C2H14CuF8N2O4V2 (P-1): theory against experiment

Volume: calculated: r²SCAN+U+rVV10 8.73 Å³/atom | expt.: 9.03 Å³/atom (100 K, diffraction)